Q: What does DFT-r2SCAN give for α-sodium antimony disulfide?
A: The shear modulus is 16 GPa and the Young's modulus is 40 GPa.

Task: estimate the DFT-r2SCAN result for titanium aluminum carbide (Ti2AlC) (P4/nmm).
Answer: shear modulus 93 GPa and Young's modulus 231 GPa
Measurements on Ti2AlC (P63/mmc) find a shear modulus of 118 GPa and a Young's modulus of 278 GPa (polycrystal, resonant ultrasound spectroscopy).

Task: estimate the DFT-r2SCAN result for magnesium copper silver antimonide (Mg4CuAg3Sb4) (P-43m).
Answer: shear modulus 27 GPa and Young's modulus 72 GPa

Task: estimate the r2SCAN+rVV10 result for PbSnTe2 (R-3m).
Answer: shear modulus 30 GPa and Young's modulus 73 GPa

Task: estimate the r2SCAN+rVV10 result for thallium tantalum selenide (TlTaSe3) (Pnma).
Answer: shear modulus 17 GPa and Young's modulus 44 GPa

Task: estimate the DFT-r2SCAN result for CaIn2SnN4 (Pmn21).
Answer: shear modulus 46 GPa and Young's modulus 123 GPa

Task: estimate the DFT-r2SCAN result for beryllium cobalt oxide (BeCo2O4) (P6_3mc).
Answer: shear modulus 148 GPa and Young's modulus 371 GPa

Task: estimate the DFT-r2SCAN result for cesium copper bismuth phosphide (Cs4Cu2BiP) (Amm2).
Answer: shear modulus 6 GPa and Young's modulus 15 GPa